Computed values

compound  space group  method  atomic volume [Å3/atom]  expt.
Ba3AgGaTe5  Pnma  r²SCAN+rVV10  35  -
Bi2Ti2O7 (bismuth pyrotitanate)  P31  r²SCANh  13  -
InRhO3  R-3  r2SCAN meta-GGA  12  -
Ga2Te5 (digallium pentatelluride)  P4/mcc  r²SCAN+rVV10  32  -
ZnCoS2  P-4m2  r2SCAN meta-GGA  19  -
NH4Cl (ammonium chloride)  R3m  rev-vdW-DF2  12  -
Pd3SnO8  C2/m  r2SCAN meta-GGA  16  -
LiNb3O8  P21/c  r2SCAN meta-GGA  11  volume 11.39 Å³/atom (diffraction)
tetragonal lanthanum carbide  I4/mmm  r2SCAN meta-GGA  17  volume 16.95 Å³/atom (diffraction)
HfNb6Mo5  P3m1  r2SCAN meta-GGA  17  -
Tm2ReAl3  P63/mmc  r2SCAN meta-GGA  19  -
Sr2AlVO6  Fm-3m  r²SCAN+rVV10  11  -
BaCrP2O7  P-1  r²SCAN+U  13  volume 13.11 Å³/atom (diffraction)
CuGaGeSiAs2P2  P1  HSE06 hybrid DFT  20  -
TiReAl2  Fm-3m  r2SCAN meta-GGA  15  -
Ag3Sn3Ge2P6  I-43m  r²SCAN+rVV10  22  -
YAl3O6  Cmcm  r2SCAN meta-GGA  11  -
Ni6GeSiB  P-6  r2SCAN meta-GGA  10  -
Ti2GeO6  P42/mnm  r²SCAN+U  10  -
Bi2AsS2  C2/m  r²SCAN+rVV10  26  -
Na2Mg2Zn15  R-3m  r2SCAN meta-GGA  16  -
TmCuTe2  P2/m  r2SCAN meta-GGA  27  -
In2Sn  P-3m1  r2SCAN meta-GGA  27  -
zincospiroffite (Zn2Te3O8)  -  r2SCAN meta-GGA  15  volume 14.82 Å³/atom (diffraction)
ZnBe3Se4  Pmn21  r²SCAN+rVV10  18  -
HfSi2 (hafnium disilicide)  P6222  r2SCAN meta-GGA  16  HfSi2 (Cmcm): volume 16.23 Å³/atom (diffraction)
WRe2N  P-6m2  r2SCAN meta-GGA  13  -
Ta2MoZnGa  Cmmm  r²SCAN+rVV10  16  -
LuAu2ScSe2S2  Pmc21  r²SCANh  23  -
Zr5Mo  C2/m  r2SCAN meta-GGA  22  -
BiHfSbO4S  P21/c  r²SCAN+rVV10  15  -
SrPb4Se5  I4/mmm  r²SCAN+rVV10  29  -